DFT results

compound, symmetry, system, functional, result, experimental value
TlF3, C2, no spin, r²SCAN+rVV10, E_f -1.99 eV/atom, "TlF3 (Pnma): formation enthalpy -136.9 kcal/mol, or -1.484 eV/atom (298 K)"
La2CuSbS5, #46, -, PBE, calculated smallest direct gap 1.53 eV, band gap 2.06 eV
HfTiS6, #6, -, HSE06+D3, calculated band-gap energy 1.45 eV, -
MnFeBe4, #164, -, r2SCAN, E_f -0.24 eV/atom, -